DFT results

La2PSe (space group P4/mmm) by DFT (PBEsol) => atomic volume 27 Å³/atom
TiO$_{2}$(B) (space group C2/m) by DFT (PBEsol) => atomic volume 12 Å³/atom [experiment: TiO2 (P42/mnm): volume 10.41 Å³/atom (diffraction)]
LaAuGa (space group P6$_{3}$/mmc) by DFT (PBEsol) => atomic volume 23 Å³/atom
cooperite (PtS), at p = 8 GPa by PET-MAD-S 1.6 (machine-learned potential) => atomic volume 18 Å³/atom [experiment: PtS (P42/mmc) at ambient pressure: volume 18.36 Å³/atom (diffraction)]
2H-SiC (space group P6$_{3}$mc), at p = 3 GPa by DFT (PBE) => atomic volume 10 Å³/atom [experiment: SiC (P63mc) at ambient pressure: volume 10.34 Å³/atom (diffraction)]
Mo$_{2}$CSi (space group P$\bar{6}$m2) by DFT (PBE) => atomic volume 13 Å³/atom
ordered InSb$_{0.5}$As$_{0.5}$ (space group P$\bar{4}$m2) by PET-OMAD-S (machine-learned potential) => atomic volume 31 Å³/atom
ordered Si$_{0.5}$Ge$_{0.25}$Sn$_{0.25}$ (space group P$\bar{4}$m2) by GFN1-xTB (tight binding) => atomic volume 25 Å³/atom
BeZnSe$_{2}$ (space group R3m), under biaxial strain of +0.5% in the (0001) plane by DFT (PBEsol) => atomic volume 20 Å³/atom
face-centered cubic Ag, at p = 1.5 GPa by MEAM (force field) => atomic volume 17 Å³/atom [experiment: Ag (Fm-3m) at ambient pressure: volume 17.06 Å³/atom (diffraction)]
rock-salt HfN by SevenNet-l3i5 (machine-learned potential) => atomic volume 12 Å³/atom [experiment: volume 11.53 Å³/atom (diffraction)]
TaNbAl6 (space group Cmmm) by DFT (PBE) => atomic volume 16 Å³/atom
C15 TaV$_{2}$ (space group Fd$\bar{3}$m), under biaxial strain of +3% in the (001) plane by PW91 => atomic volume 16 Å³/atom [experiment: unstrained TaV2 (Fd-3m): volume 15.29 Å³/atom (diffraction)]
rhombohedral BaTiO3 (space group R3m) by rigid-ion Morse (force field) (remark: doubtful) => atomic volume 13 Å³/atom [experiment: volume 12.83 Å³/atom (diffraction)]
C (space group Fd-3m), at 8 GPa by DFT (PBE) => atomic volume 6 Å³/atom [experiment: C (Fd-3m) at ambient pressure: volume 5.67 Å³/atom (323 K, diffraction)]
zinc-blende ZnS, under biaxial strain of +0.8% in the (001) plane by rev-vdW-DF2 => atomic volume 20 Å³/atom [experiment: unstrained ZnS (F-43m): volume 19.84 Å³/atom (diffraction)]